First-principles data

OFR2 predicts that BiIn<sub>2</sub>Ni<sub>3</sub> (P6/mmm, No. 191) ((0001) plane strained biaxially by +2.25%, remaining dimensions unchanged) has a N(E) within ~0.2 eV of E<sub>F</sub> of 0.757 states/eV per atom, a ΔE vs. the undeformed cell of 14.11 meV/atom and an average of the two in-plane principal stresses (tension taken as positive) of 5.470 GPa.
GGA-PBEsol gives MgTi<sub>4</sub>SiC<sub>2</sub> (P-6m2, No. 187) (remark: without LO-TO splitting) a highest optical phonon frequency at Γ of 649 cm-1.
Measurements on V2AlC (P63/mmc) find a formation enthalpy of -188.3 kJ/mol (298 K, from measured equilibrium temperature). GGA-PBEsol predicts that V2AlC (R-3m) has a formation energy of -0.5 eV/atom.
r2SCAN+D3(BJ) gives SnHfS<sub>4</sub> (P-3m1, No. 164) an average volume per atom of 23 Å³ per atom.
HSE gives NiPt<sub>2</sub>Rh<sub>3</sub> (P3m1, No. 156) (remark: not the ground state) a N(E) within ~0.2 eV of E<sub>F</sub> of 0.447 states/eV per atom, a spin polarization around the Fermi energy of -56.00 % and a maximum local spin moment of 1.477 Bohr magnetons.
DFT-LDA gives tin ditelluride (SnTe<sub>2</sub>) (P6<sub>3</sub>mc, No. 186) ((0001) plane strained biaxially by -3%, remaining dimensions unchanged) (remark: doubtful: it relaxed to a cell whose proportions differ from the given one's by over 8%) a N(E) within ~0.2 eV of E<sub>F</sub> of 0.509 states/eV per atom, a ΔE vs. the undeformed cell of 19.70 meV/atom and an average of the two in-plane principal stresses (tension taken as positive) of -3.792 GPa.
rev-vdW-DF2 gives V<sub>2</sub>SSe<sub>3</sub> (Pmn2<sub>1</sub>, No. 31) (+1.5% (001) biaxial strain) a magnetization M of 0.2 Bohr magnetons per atom.
GGA-PBEsol predicts that PbZn<sub>2</sub>Au (P4/mmm, No. 123) has a calculated bandgap energy of 0.0 eV.
r2SCAN+D3(BJ)-ATM gives CuBaSO (Pmmm, No. 47) (uniaxial strain ε = -0.75% along [001]) a calculated bandgap energy of 0.0 eV.
GGA-PBEsol gives AlZnTm (P6<sub>3</sub>/mmc, No. 194) an average volume per atom of 20 Å³ per atom.
SCAN+rVV10 predicts that Al<sub>9</sub>Ag<sub>2</sub>Cu<sub>4</sub> (C2/m, No. 12) has a N(E) within ~0.4 eV of E<sub>F</sub> of 0.307 states/eV per atom.
GGA-PBEsol gives NpMn2 (Fd-3m) (remark: doubtful: the run may have ended in a false, metastable or unconverged electronic or spin state) a volumetric mass density of 14.55 g/cm^3, a mean NN distance of 2.549 angstrom, an a of 6.817 angstrom and an average distance from the Mn site to its 6 nearest neighbors of 2.410 angstrom.
GGA-PBEsol predicts that AgSbSeS (R3m, No. 160) has an average volume per atom of 22 Å³ per atom.
MACE-MPA-0 (machine-learned potential) predicts that zinc orthovanadate (Zn<sub>3</sub>V<sub>2</sub>O<sub>8</sub>) (R-3m, No. 166) ((0001) plane strained biaxially by +2%, remaining dimensions unchanged) has a ΔE vs. the undeformed cell of 7.010 meV/atom and an average of the two in-plane principal stresses (tension taken as positive) of 4.585 GPa.
AM05 predicts that MoNb (R-3m, No. 166) has a calculated bandgap energy of 0.0 eV.
rev-vdW-DF2 gives PtMo<sub>2</sub>NbSe<sub>8</sub> (P2/m, No. 10) a formation energy of -0.4 eV/atom.